- TiRhAgAl (I-4m2): r2SCAN-L theoretical Eg 0.00 eV
- Lu2S3 (R-3m), +2% biaxial strain in the (0001) plane, other dimensions held: r2SCAN+rVV10 theoretical Eg 2.63 eV; vs expt.: unstrained Lu2S3 (corundum, R-3c): band gap = 3.18 eV
- Zn4Cu3 (I4/mmm), ε_[110] = +1.5%, uniaxial: HSE theoretical Eg 0.00 eV
- β-MgMoO4, uniaxial [100] strain of +4.5%, laterally clamped: r2SCANh theoretical Eg 5.06 eV; vs expt.: MgMoO4 (C2/m): optical gap = 4.97 eV (the energy at which the edge's Urbach tails converge, from 100 to 500 K, by optical absorption, on a single crystal)
- AsSe2 (C2/m), under 4 GPa: HSE06+D3(BJ) theoretical Eg 0.80 eV
- CaMgGa4 (P6/mmm), in the unit cell of SrMgGa4: r²SCAN theoretical Eg 0.00 eV
- Rh2Ni7 (Fmmm): HSE (remark: doubtful: the cell isn't fully relaxed) theoretical Eg 0.00 eV
- Cu3AlGa2Te6 (P31m): HSE theoretical Eg 0.00 eV
- AgCuInGaSe4 (I-4), under biaxial strain of +3% in the (100) plane: HSE theoretical Eg 0.97 eV
- SnSeTe (P1): HSE06+D3(BJ) theoretical Eg 0.00 eV
- SnZrS2Se2, sheet, on the lattice of SnGeS2Se2: GGA-PBEsol theoretical Eg 0.00 eV
- MnGeN2 (P63/mmc): r²SCAN theoretical Eg 0.00 eV; vs expt.: MnGeN2 (Pna21): band gap = 2.5 eV (powder, diffuse reflectance)
- Ag3AsS4 (Pmn21): r2SCAN50 theoretical Eg 4.36 eV
- trirutile Ta2VO6: r²SCAN (remark: not the ground state; doubtful) theoretical Eg 0.29 eV
- RuZrNbN2 (R3m): revTPSS theoretical Eg 0.00 eV
- RuSb (Pnma), +2.4% biaxial strain in the (010) plane: r²SCAN theoretical Eg 0.00 eV; vs expt.: unstrained RuSb (Pnma): band gap = 0 eV (a metal, no gap)
- HfMnAu6 (C2/m), ε_[010] = +3.6%, uniaxial: r²SCAN theoretical Eg 0.00 eV
- Li2CdGeS4 (I-42m): B1WC theoretical Eg 3.32 eV; vs expt.: Li2CdGeS4 (Pmn21): band gap = 3.15 eV
- Ir2PtMn (Pmmm), on the lattice of Co2PtMn: HSE theoretical Eg 0.00 eV
- C28H10F8S4 (P21/c): PBE0-1/3 theoretical Eg 3.37 eV
- ordered Ge0.5Si0.5O2 (C2221): HSE06@PBE theoretical Eg 6.32 eV
- C4H12Cl2CoN20 (P4nc), at 16 GPa: HSE theoretical Eg 3.29 eV
- IrAgCuAl5 (P3m1): OFR2 theoretical Eg 0.00 eV
- Sr4Ca2SnGeSe8 (C2/m): HSE theoretical Eg 2.29 eV
- LaB6 (Pm-3m), on the lattice of CaB6: LDA theoretical Eg 0.00 eV
- PbIn2SnO6 (R-3), at 6 GPa: r²SCAN theoretical Eg 2.20 eV
- CaMn2As2 (P-3m1): PBEsol+DMFT (remark: not the ground state) theoretical Eg 0.00 eV
- Ag2HgGeSOTe2 (P1), (001) in-plane biaxial strain of +1%, no out-of-plane cell relaxation: HSE theoretical Eg 0.29 eV
- C3H6S (P21/c): rVV10 theoretical Eg 1.79 eV
- orthorhombic Bi2Se3, under +1.5% shear between [010] and [001]: PBE0-1/3 theoretical Eg 2.63 eV; vs expt.: unstrained Bi2Se3 (tetradymite, R-3m): band gap = 0.27 eV (298 K)
- GaSiO3 (P-31m), +2.25% shear strain between [1-100] and [0001]: HSE12 theoretical Eg 5.86 eV
- Cd3ZnSe4 (R3m): GW (G0W0@r2SCAN) theoretical Eg 1.61 eV